PBEsol gives Zr4LiZn3 in P4/mmm, tetragonal a K0 of 94 GPa.

HSE12+SOC predicts that InGaS3 in Cmc2_1, orthorhombic (-0.75% biaxial strain parallel to (010)) has a calculated min. direct gap of 3.381 eV. Experimentally, unstrained InGaS3 (P61) has a band gap of 2.73 eV (imaging spectroscopic ellipsometry).

vdW-DF-cx gives ZrRhPt in P6_3/mmc, hexagonal (lattice fixed to that of TiRhPt) a calculated Eg of 0.00 eV.

M06-SX gives Fr2AsCl5 in I4mm a calculated min. direct gap of 4.690 eV.

PBEsol gives GaAl3PAs3 in Cm, monoclinic (-0.5% biaxial strain parallel to (010)) a strain energy of 0.539 meV per atom and an avg. in-plane stress (+ = tension) of -0.781 GPa.

rev-vdW-DF2 gives Ti4AgAl3 in Pmmm, orthorhombic an E_f of -0.30 eV per atom.

HSE06 predicts that GeSi6C in P3m1, trigonal has a V/N of 17.9 Å^3/atom.

r²SCAN+D3(BJ) predicts that Li2CdTiO4 in I-4, tetragonal has an electron effective mass m* of 0.65 mₑ.

LDA gives ScIrGa in P-6m2 an E_f of -0.80 eV per atom.

N12 gives SrNiAu2 in R3m, rhombohedral an E_f of -0.23 eV per atom.

CAM-B3LYP+SOC predicts that HfThCl8 in I-4m2, tetragonal has a calculated min. direct gap of 7.674 eV.

PBEsol gives Ti2NbZn in I4/mmm, tetragonal an electronic DOS in a window of about ±0.2 eV centered on the Fermi energy of 1.067 states/eV per atom, a Fermi-surface average of vF of 2.775 10⁵ m/s, an arithmetic mean of the Voigt and Reuss shear moduli of 49.70 GPa, an isotropic Young's modulus in the Voigt–Reuss–Hill (VRH) scheme of 132.9 GPa, a stiffness matrix element C11 of 176.1 GPa and a stiffness matrix element C12 of 135.4 GPa.

r2SCAN predicts that MgZnSe2 in Pmn2_1, orthorhombic has an electron effective mass m* of 0.16 mₑ.

TASK predicts that PbHg3S4 in I-42m, tetragonal has a calculated min. direct gap of 1.898 eV.

PET-OMat-S (machine-learned potential) gives Ga3AlN4 in P-43m, cubic (+0.8% biaxial strain parallel to (001)) a directionally averaged lattice thermal conductivity κL at 300 K of 102.2 W/mK, a lattice contribution to the thermal conductivity normal to the c axis at 300 K of 102.6 W/mK, a lattice thermal conductivity in the c direction at 300 K of 101.3 W/mK and an isotopically pure lattice thermal conductivity κ_pure at 300 K, averaged over x, y and z of 111.4 W/mK.

r²SCAN+D3(BJ) gives Sn2SiS2Se4 in P3m1 (remark: without LO-TO splitting) a highest Γ-point phonon frequency of 454 cm^-1.

HISS predicts that Li3Cl2At in Imm2, orthorhombic (-1.2% biaxial strain parallel to (001)) has a calculated min. direct gap of 4.504 eV.

HSE06 predicts that Ti3PbB in Pm-3m, cubic (remark: without LO-TO splitting) has a highest Γ-point phonon frequency of 673 cm^-1.

r²SCAN+SOC predicts that ZrCdAg2 in I-4m2 has an E_f of -0.03 eV per atom.

PBEsol predicts that Cd2ZnF6 in P-3m1, trigonal has an E_f of -2.05 eV per atom.

PBEsol gives YScAlN3 in P3m1, trigonal (under uniaxial strain of +1% in the [0001] direction) a lowest q = 0 optical phonon frequency ν_opt (minus sign if imaginary) of 141.8 cm^-1, a directionally averaged lattice thermal conductivity κL at 300 K of 7.795 W/mK, a lattice contribution to the thermal conductivity normal to the c axis at 300 K of 8.145 W/mK, a lattice thermal conductivity in the c direction at 300 K of 7.094 W/mK and an isotopically pure lattice thermal conductivity κ_pure at 300 K, averaged over x, y and z of 7.795 W/mK.

PET-MAD-S 1.6 (machine-learned potential) gives Hg4S3Se in I4/mmm, tetragonal a lowest q = 0 optical phonon frequency ν_opt (minus sign if imaginary) of 40.02 cm^-1.

HSE06 predicts that TaPd2 in Immm, orthorhombic (under uniaxial strain of -1.5% in the [001] direction) (remark: without LO-TO splitting) has a highest Γ-point phonon frequency of 216 cm^-1.

SCAN+rVV10 predicts that AgCu5 in P4/mmm, tetragonal has an E_f of 0.06 eV per atom.

HSE12 predicts that Sc3Ir2Ag in Cmmm, orthorhombic has a calculated Eg of 0.00 eV.

PBEsol+SOC gives NbRuMo4 in Cmm2 an electronic DOS in a window of about ±0.2 eV centered on the Fermi energy of 0.977 states/eV per atom, a largest on-site spin moment of 0.379 μB and a highest atom-resolved orbital moment mL in absolute value of 0.017 μB.

rVV10 gives ReSeTe in Pm, monoclinic an electronic DOS in a window of about ±0.2 eV centered on the Fermi energy of 0.305 states/eV per atom, an arithmetic mean of the Voigt and Reuss shear moduli of 22.14 GPa, an isotropic Young's modulus in the Voigt–Reuss–Hill (VRH) scheme of 56.89 GPa and a Poisson's ratio from the Hill-averaged bulk and shear moduli of 0.285.

r2SCAN predicts that Ag2CdSnSTe3 in Cm has an E_f of -0.30 eV per atom.

HSE06 gives In2Al3As3Sb2 in R3m, rhombohedral an E_f of -0.34 eV per atom.

LDA predicts that Al3BN4 in P-43m, cubic (remark: without LO-TO splitting) has a highest Γ-point phonon frequency of 774 cm^-1.

HSE12s+SOC gives Cs2Al2P2S in C2/m, monoclinic (+2% biaxial strain parallel to (001)) a lowest q = 0 optical phonon frequency ν_opt (minus sign if imaginary) of 49.95 cm^-1.

r2SCAN gives Ba2PbF6 in Immm, orthorhombic (-0.8% biaxial strain parallel to (010)) a strain energy of 0.752 meV per atom and an avg. in-plane stress (+ = tension) of -0.802 GPa.